Computed values

formula	symmetry	case	method	remark	result	measured
Cs2GeCl3Br	I4mm	on the lattice of Cs2SnCl3Br	B3LYP	-	computed smallest valence-to-conduction band gap at the same k-point 3.151 eV	-
AgCuCl6	R-3	at 4.5 gigapascals	GGA-PBEsol	-	V/N 19.0 Å³/atom	-
Sr2Ca4SeTe5	C2/m	-	PET-OMat-S (machine-learned potential)	-	V/N 33.4 Å³/atom	-
VRu2TiN4	P3m1	-	rSCAN	-	computed Eg 0.00 eV	-
YCO	C2/m	-	optPBE-vdW	-	orientationally averaged effective hole mass (harmonic average) 2.214 m₀	-
WAg	Pm-3m	at 3 GPa	r²SCAN	-	cell length a 3.184 Å; theoretical density 15.01 g/cm^3; average nearest-neighbor distance 2.757 Å; minimum distance from W to its nearest neighbors 2.757 Å; longest center-to-vertex distance in the W coordination polyhedron 2.757 Å; volume change -1.325 %	-
Ca2Fe2Ge2C	C2/m	-	GGA-PBEsol	-	formation energy from the elements -0.44 eV/atom	-
Cs6BiSbS6	R3m	-	HSE06	-	threshold energy for strong absorption (10 per micrometer) 3.657 eV; reflectivity at 589 nm 12.91 %; index of refraction at 589 nm 2.122; k (589 nm) 0.000; index of refraction at 193 nm 2.246; k (193 nm) 1.051	-
Al8P5Sb3	Amm2	-	GGA-PBEsol	doubtful	mean high-frequency relative permittivity 9.920; isotropically averaged refractive index n(λ → ∞) 3.150	-
Ag2NiCu2Al5	Cm	-	HSEsol	-	computed Eg 0.00 eV	-
MgCdScN	R3m	-	HISS	doubtful: it includes the strain energy of another functional's geometry	ΔE vs. P2/m order -145.9 meV per atom	-
HfZrTa2N4	R3m	-	PET-OMat-S (machine-learned potential)	-	C44 170.4 GPa; Poisson's ratio (Voigt–Reuss–Hill average) 0.330; longitudinal wave velocity of the polycrystalline aggregate 5.722 km s⁻¹; transverse elastic wave velocity in the polycrystal 2.885 km s⁻¹; θD from elastic constants 429.0 K	-
α-MoO3	-	biaxially strained by +1.6% in the (100) plane, cell otherwise fixed	r²SCAN+rVV10	-	E_strain 4.606 meV per atom; mean in-plane normal stress in the tension-positive convention 4.003 GPa	-
KTaN2	Fd-3m	-	LDA	-	V/N 21.1 Å³/atom	-
C8H22N2O20	P-1	at 4.5 gigapascals	DSH	-	computed Eg 7.24 eV	C8H22N2O20 (P-1) at ambient pressure: optical gap = 4.01 eV
Mo2Co3Si4	Imm2	-	r²SCAN	-	cell length a 3.846 Å; unit-cell parameter b 11.59 Å; lattice parameter c 5.466 Å; theoretical density 6.556 g/cm^3; average nearest-neighbor distance 2.340 Å; minimum distance from Mo to its nearest neighbors 2.356 Å	-
C10H14O4Pt	P-1	-1% (001) biaxial strain	r²SCAN+rVV10	-	E_strain 0.142 meV per atom; mean in-plane normal stress in the tension-positive convention -0.308 GPa	-
Ti4InC2O	P-6m2	-	HSE06	-	C33 360.6 GPa; C44 110.4 GPa; Poisson's ratio (Voigt–Reuss–Hill average) 0.205; longitudinal wave velocity of the polycrystalline aggregate 7.814 km s⁻¹; transverse elastic wave velocity in the polycrystal 4.759 km s⁻¹; θD from elastic constants 678.9 K	-
orthorhombic Ag3Sn	-	-1% (100) biaxial strain	r²SCAN	-	longest center-to-vertex distance in the Sn coordination polyhedron 3.007 Å; strain along the (100) plane normal 1.136 %	-
Se	P42/mnm	-	rev-vdW-DF2	doubtful: the k-mesh, or the interpolation on it, may be too coarse	V/N 25.2 Å³/atom	Se (P21/c): volume = 29.25 Å³/atom (150 K, diffraction)
Mn5Ni6Al	Immm	-	GGA-PBEsol	-	total magnetic moment per atom 1.75 μ_B/atom	-
C10H8Br2Cl2As2Pt	P-1	-	rVV10	-	computed Eg 0.96 eV	-
Cu7Pb	Fm-3m	-	PET-OMAD-S (machine-learned potential)	-	V/N 13.1 Å³/atom	-
BaCa2GaO4F	I4/mcm	-	r²SCAN	-	V/N 13.7 Å³/atom	-
BaLaPt4	F-43m	-	r²SCAN	-	K0 136 GPa	-
CaNi2Sb2	I4/mmm	-	PBEsol+DMFT	-	largest screened d-shell local moment in the paramagnetic phase 0.050 Bohr magnetons; largest instantaneous d-shell moment m_inst 0.921 Bohr magnetons; mass enhancement m*/m 1.239	-
Rh2Cu7	P-31m	-	r²SCAN	-	C33 321.7 GPa; C44 56.50 GPa; Poisson's ratio (Voigt–Reuss–Hill average) 0.329; longitudinal wave velocity of the polycrystalline aggregate 5.343 km s⁻¹; transverse elastic wave velocity in the polycrystal 2.697 km s⁻¹; θD from elastic constants 392.5 K	-
KLiWO4	I-4	-	PBE0	-	computed smallest valence-to-conduction band gap at the same k-point 7.178 eV	-
SrCaMg4O6	C2/m	+1% (001) biaxial strain	GGA-PBEsol	-	V/N 11.9 Å³/atom	-
CuNiO2	C2/c	-	AM05	-	total magnetic moment per atom 0.22 μ_B/atom	-
Y3Sc3Ga2N8	R3m	-	PET-OMat-S (machine-learned potential)	-	C44 74.27 GPa; Poisson's ratio (Voigt–Reuss–Hill average) 0.315; longitudinal wave velocity of the polycrystalline aggregate 7.030 km s⁻¹; transverse elastic wave velocity in the polycrystal 3.653 km s⁻¹; θD from elastic constants 527.8 K	-
W	Fd-3m	+2.25% (001) biaxial strain	r²SCAN	-	V/N 16.8 Å³/atom	unstrained W (Im-3m): volume = 15.85 Å³/atom (298 K, diffraction)